Simulation summary

crystal & symmetry & method & ΔH$_{f}$ [eV per atom] & measured \\
\hline
SnO2 & Cmmm & hybrid DFT (HSE06) & -1.34 & SnO2 (rutile, P42/mnm): formation enthalpy -138.8 kcal/mol \\
orthorhombic TiH$_{2}$(BH$_{4}$) & Pban, no. 50 & DFT (PBE) & -0.10 & - \\
3R-tantalum disulfide & R3m, no. 160 & r²SCAN+rVV10 & -1.21 & TaS2 (P63/mmc): formation enthalpy -354 kJ/mol (powder, Kubaschewski's thermochemical tables) \\
cubic Ba$_{2}$CoTeO$_{6}$ & Fm-3m, no. 225 & r²SCAN+U & -2.22 & - \\
MoBe2B & R-3m & DFT (PBE) & -0.05 & - \\
monoclinic Li$_{3}$Ni$_{4}$SbO$_{8}$ & C2/m, no. 12 & r²SCAN+U & -1.65 & - \\
orthorhombic C$_{6}$H$_{4}$NBr$_{2}$Cl & Pnma, no. 62 & r²SCAN+D4 & -0.01 & - \\
trigonal LuAgSe$_{2}$ & P-3m1, no. 164 & r²SCAN+rVV10 & -1.35 & - \\
PbFCl-type yttrium oxychloride & - & DFT (r2SCAN) & -3.43 & formation enthalpy -1020 kJ/mol (powder, 298 K, oxide melt drop solution calorimetry) \\
triclinic Fe$_{7}$O$_{9}$F$_{3}$ & P1, no. 1 & r²SCAN+U & -1.87 & - \\
LiOsMoO6 & P42nm & DFT (r2SCAN) & -1.74 & - \\
orthorhombic Tl$_{2}$PtSe$_{2}$ & Pbam, no. 55 & DFT (r2SCAN) & -0.46 & - \\